r2SCAN+U gives TiIn2NiO6 (No. 146) a calculated E_g^dir of 2.96 eV.
r2SCAN+rVV10 gives C5H4O2N2 (P21/m) a calculated E_g^dir of 3.09 eV.
HSE06 gives CdCe3Rb3S8 (No. 166) a calculated E_g^dir of 1.09 eV.
HSE06 gives TlCuPu2Se4 (Cmcm) a calculated E_g^dir of 1.40 eV.
r2SCAN+rVV10 predicts that Cs4Re6C4N4S9 (No. 2) has a calculated E_g^dir of 1.72 eV and a calculated band gap including spin-orbit coupling of 1.59 eV.
HSE06 gives Sr3GeSe4 (No. 25) a calculated E_g^dir of 1.75 eV and a calculated band gap including spin-orbit coupling of 1.61 eV.
r2SCAN gives PtPbTeO6 (No. 163) a calculated E_g^dir of 2.19 eV and a calculated band gap including spin-orbit coupling of 1.99 eV.
r2SCAN predicts that CsLi3Cl4 (Cmcm) has a calculated E_g^dir of 6.18 eV.
HSE06 predicts that CuBa2F7 (No. 15) has a calculated E_g^dir of 2.95 eV and a calculated band gap including spin-orbit coupling of 2.93 eV.
HSE06 gives AgCoPaO4 (Imma) a calculated E_g^dir of 3.30 eV and a calculated band gap including spin-orbit coupling of 3.19 eV.
HSE06 gives Ba3Al3As5 (R-3c) a calculated E_g^dir of 1.99 eV and a calculated band gap including spin-orbit coupling of 1.94 eV.
GW (G0W0 from r2SCAN) predicts that ZnCdSeS (No. 160) has a calculated E_g^dir of 1.95 eV, a quasiparticle renormalization factor Z at the VBM of 0.77, a QP renormalization factor Z_CBM of 0.80, a calculated band gap including spin-orbit coupling of 1.83 eV and a calculated smallest direct gap including spin–orbit coupling (SOC) of 1.83 eV. Measurements on Cd0.5Zn0.5S0.5Se0.5 (wurtzite, P63mc) find a band gap of 2.43 eV (film, 300 K, optical transmission).
HSE06 predicts that VGaZnO4 (No. 12) has a calculated E_g^dir of 2.85 eV.
HSE06 gives Ta7P16O56 (No. 2) a calculated E_g^dir of 0.16 eV.
HSE06 predicts that Zr3BrCl7 (No. 156) has a calculated E_g^dir of 1.63 eV.
HSE06 predicts that Na3GeSe3 (No. 14) has a calculated E_g^dir of 2.94 eV and a calculated band gap including spin-orbit coupling of 2.88 eV.